Task: estimate the SevenNet-0 (machine-learned potential) result for Cu3Al intermetallic in Pmmn.
Answer: total energy with respect to the Pmmm structure -36.75 meV atom⁻¹

Q: What does DFT-LDA give for SnPb2CGe2 in I-4m2 (remark: doubtful: it includes the strain energy of another functional's geometry)?
A: The formation enthalpy is 0.71 eV atom⁻¹.

Q: What does DFT (PBEsol) give for orthorhombic YAlO3 (uniaxial strain ε = +2% along [001])?
A: The calculated smallest valence-to-conduction band gap at the same k-point is 5.502 eV.

Experimentally, AlAs (F-43m) has a shear modulus of 44 GPa and a Young's modulus of 116 GPa.
Q: What does PET-OMat-S (machine-learned potential) give for rock-salt AlAs in Fm-3m?
A: The shear modulus (VRH average) is 38.80 GPa, the VRH Young's modulus is 98.94 GPa, the elastic stiffness coefficient c11 is 148.1 GPa, the elastic stiffness coefficient c12 is 35.82 GPa and the elastic stiffness coefficient c44 is 30.19 GPa.

Experimentally, CaMoO3 (Pnma) at ambient pressure has a volume of 11.84 Å³/atom (diffraction).
Q: What does PET-OMAD-S (machine-learned potential) give for cubic perovskite CaMoO3 in Pm-3m (at 3 GPa)?
A: The volume per atom is 11.8 Å^3/atom.

Task: estimate the DFT (PBE) result for HfWSe5 in I4mm (at 1 GPa).
Answer: volume change -2.467 %

Experiment gives unstrained Li2RhAl (F-43m) a volume of 13.57 Å³/atom (diffraction).
Task: estimate the vdW-DF result for Li2RhAl intermetallic in F-43m (uniaxial strain ε = +1.2% along [110]).
Answer: volume per atom 14.2 Å^3/atom

Task: estimate the DFT (PBEsol) result for the cesium lithium gallium chloride Cs2LiGaCl6 in P4/mmm (same cell size and shape as Cs2LiGaBr6).
Answer: calculated smallest valence-to-conduction band gap at the same k-point 1.311 eV